{"compound": "Ba2Ti5O9", "space_group": "P4/mmm", "system": "(100) surface", "method": "r²SCAN", "surface energy [J/m2]": 1.08}
{"compound": "ilmenite-type MgGeO3", "space_group": "#148", "method": "a learned potential, quasi-harmonic to first order, on a structure that the potential relaxed and DFT didn't", "mean linear thermal expansivity at room temperature calculated with a machine-learned force field (MLFF) [ppm/K]": 6.8, "linear thermal expansivity α averaged over 300–1000 K with a machine-learned force field [ppm/K]": 8.7, "average Grüneisen parameter at room temperature from a machine-learning potential": 1.28, "thermal pressure coefficient at room temperature from a machine-learning potential [MPa/K]": 3.82, "a-axis CTE at room temperature (MLIP) [ppm/K]": 6.0, "linear thermal expansivity parallel to b at room temperature (machine-learned force field) [ppm/K]": 6.0, "observed": "linear thermal expansion coefficient 7.77 10⁻⁶/K (333 K, X-ray powder diffraction), linear thermal expansion coefficient 6.84 10⁻⁶/K (in the basal plane, 315 K, X-ray powder diffraction)"}
{"compound": "Cd2ZnTe2Se", "space_group": "#36", "method": "HSE06+D3", "enthalpy of formation [eV atom⁻¹]": -0.56}
{"compound": "Y4Zr3O12", "space_group": "P-1", "system": "(01-2) surface", "method": "r²SCAN", "surface energy [J/m2]": 0.99}
{"compound": "GdBi3Fe4O12", "space_group": "#6", "method": "r2SCAN+U", "G-modulus [GPa]": 78, "Young's modulus [GPa]": 204}
{"compound": "BaLaSn", "space_group": "I4/mmm", "method": "r²SCAN", "enthalpy of formation [eV atom⁻¹]": -0.72}
{"compound": "InSn3Te4", "space_group": "#123", "system": "(111) slab", "method": "r²SCAN", "surface energy [J/m2]": 0.22}
{"compound": "VMoO5", "space_group": "#85", "method": "r2SCAN+U+rVV10", "mean atomic volume [Å³/atom]": 12.7, "observed": "volume 13.30 Å³/atom (diffraction)"}
{"compound": "Ba2In7", "space_group": "#164", "method": "r²SCAN", "calculated energy gap [eV]": 0.00}
{"compound": "LiCaSb", "space_group": "#62", "system": "(001) slab", "method": "r²SCAN", "surface energy [J/m2]": 0.72}
{"compound": "Y3AlO6", "space_group": "#36", "method": "r²SCAN", "G-modulus [GPa]": 71, "Young's modulus [GPa]": 184}
{"compound": "KSi2N3", "space_group": "Cmc21", "method": "AFQMC on cohesion (against r2SCAN)", "AFQMC correction to E_coh [eV atom⁻¹]": 0.06}
{"compound": "ZnSc3N2", "space_group": "#194", "system": "(20-21) slab", "method": "r²SCAN", "remark": "perhaps lowered by a distortion", "surface energy [J/m2]": 1.33}
{"compound": "Li2SrSiTe4", "space_group": "#121", "method": "diffusion Monte Carlo on cohesion (with LDA's fixed nodes)", "diffusion Monte Carlo cohesive energy [eV atom⁻¹]": 3.46}
{"compound": "CeCr2Si2C", "space_group": "P4/mmm", "system": "no spin", "method": "r²SCAN", "G-modulus [GPa]": 124, "Young's modulus [GPa]": 303}
{"compound": "rocksalt ScSe", "space_group": "#225", "method": "r²SCAN", "mass density [g/cc]": 5.06, "energy relative to competing phases [meV atom⁻¹]": 33, "cohesion energy [eV atom⁻¹]": 5.08, "Fermi-level density of states [per eV per atom]": 0.60}
{"compound": "Th3TlC2", "space_group": "P63/mmc", "system": "(10-10) surface", "method": "GGA-PBEsol", "remark": "perhaps lowered by a distortion", "surface energy [J/m2]": 1.10}
{"compound": "V4GaC2", "space_group": "#63", "method": "r²SCAN", "mean atomic volume [Å³/atom]": 11.2}
{"compound": "corundum-type V2O3", "space_group": "#167", "method": "r²SCAN", "mass density [g/cc]": 5.02, "energy relative to competing phases [meV atom⁻¹]": -38, "cohesion energy [eV atom⁻¹]": 6.23, "observed": "density 4.85 g/cm³, cohesive energy 6.2 eV per atom (heat of atomization of crystalline solid)"}
{"compound": "Li3V5O8", "space_group": "#166", "method": "HSE", "calculated minimum vertical gap between the valence and conduction bands [eV]": 1.13}
{"compound": "HfSbTe", "space_group": "#71", "method": "r2SCAN+rVV10", "compression modulus [GPa]": 85}
{"compound": "DyV2Ga4", "space_group": "#139", "system": "(110) slab", "method": "r²SCAN", "surface energy [J/m2]": 1.46}
{"compound": "Sc2ZrWO8", "space_group": "#82", "method": "r²SCAN", "high-frequency dielectric constant ε∞ (r2SCAN)": 5.01}
{"compound": "Ti3ON", "space_group": "#12", "system": "(10-1) slab", "method": "r²SCAN", "work function Φ [eV]": 3.14}